Computed values

| Formula | Symmetry | Theory | Volume per atom [Å3/atom] | measured |
|---|---|---|---|---|
| VB | No. 62 | DFT-r2SCAN | 9.0 | VB (Cmcm): volume 9.16 Å³/atom (295 K, diffraction) |
| Pd2B | No. 140 | r2SCAN+rVV10 | 11.6 | Pd2B (Pnnm): volume 12.47 Å³/atom (diffraction) |